[r2SCAN] KAgF3 (R-3c): formation energy from the elements = -2.04 eV/atom
[r2SCAN] Sr3NiRu2O9 (C2/c, no. 15): formation energy from the elements = -2.07 eV/atom
[PBE] Hg2Ge2B4O11 (P1, no. 1): formation energy from the elements = -1.79 eV/atom
[PBE] MnGa2 (P4/mmm): formation energy from the elements = -0.12 eV/atom
[r2SCAN] KBiSCl2 (P21/m): formation energy from the elements = -1.33 eV/atom
[r2SCAN] Nb3Ge2 (P4/mbm): formation energy from the elements = -0.49 eV/atom
[r2SCAN+rVV10] CaBiO2I (I4mm, no. 107): formation energy from the elements = -2.03 eV/atom
[r2SCAN] Na2Hf2Sb2O (I4/mmm): formation energy from the elements = -1.25 eV/atom
[PBE] RhIrIn2 (P4/mmm): formation energy from the elements = -0.21 eV/atom
[r2SCAN] SrTi(BO3)2 (R-3, no. 148): formation energy from the elements = -3.05 eV/atom
[r2SCAN] SiPN3 (C2/c, no. 15): formation energy from the elements = -0.72 eV/atom
[r2SCAN] TiTaFe3Al (P63mc, no. 186): formation energy from the elements = -0.27 eV/atom
[r2SCAN] NaNiCoF6 (R3, no. 146): formation energy from the elements = -2.37 eV/atom
[r2SCAN] Ti2TaC2 (Fddd): formation energy from the elements = -0.87 eV/atom
[r2SCAN] BaFeBe2H8 (R-3m, no. 166): formation energy from the elements = -0.13 eV/atom
[r2SCAN] ZnThN2 (Pna21, no. 33): formation energy from the elements = -0.98 eV/atom
[r2SCAN] K2PtI6 (potassium iodoplatinate) (P4/mnc, no. 128): formation energy from the elements = -0.89 eV/atom
[r2SCAN+U+rVV10] WNCl2 (Cmcm, no. 63), treated as non-magnetic: formation energy from the elements = -0.55 eV/atom
[r2SCAN+D4] Se3Br2 (C2/m): formation energy from the elements = 0.03 eV/atom
[r2SCAN+rVV10] NiCo3O3F2 (P3m1): formation energy from the elements = -1.47 eV/atom
[r2SCAN+rVV10] KCa(OH)3 (R3c, no. 161): formation energy from the elements = -1.79 eV/atom
[r2SCAN] Be2CrN3 (P63/mmc): formation energy from the elements = -0.75 eV/atom
[r2SCAN] SrOsSi (P4/nmm, no. 129): formation energy from the elements = -0.47 eV/atom
[r2SCAN+rVV10] LuOCl (lutetium oxide chloride) (Pmmn, no. 59): formation energy from the elements = -3.38 eV/atom; vs experiment: LuOCl (R-3m): formation enthalpy = -981 kJ/mol, or -3.39 eV/atom (powder, 298 K, oxide melt drop solution calorimetry)
[r2SCAN+rVV10] Sr(OH)2·H2O (Cm): formation energy from the elements = -1.65 eV/atom; vs experiment: Sr(OH)2(H2O) (Pmc21): formation enthalpy = -302.3 kcal/mol (298 K)
[PBE] MgNb2O4 (Pnnm, no. 58): formation energy from the elements = -2.50 eV/atom
[PBE] KNO3 (nitrate of potash) (Pccn, no. 56): formation energy from the elements = -0.99 eV/atom; vs experiment: KNO3 (Pnma): formation enthalpy = -1.021 eV/atom (298 K)
[r2SCAN] Ta2FeCAs (Cmcm, no. 63): formation energy from the elements = -0.41 eV/atom
[PBEsol] monoclinic Li3InCl6 (C2/m): formation energy from the elements = -1.58 eV/atom
[r2SCAN+U] K2LiCoF6 (C2/m, no. 12): formation energy from the elements = -2.79 eV/atom
[PBE] La3Mn2I (P-62m): formation energy from the elements = 0.17 eV/atom
[PBE] Rb2NaScF6 (Fm-3m): formation energy from the elements = -3.31 eV/atom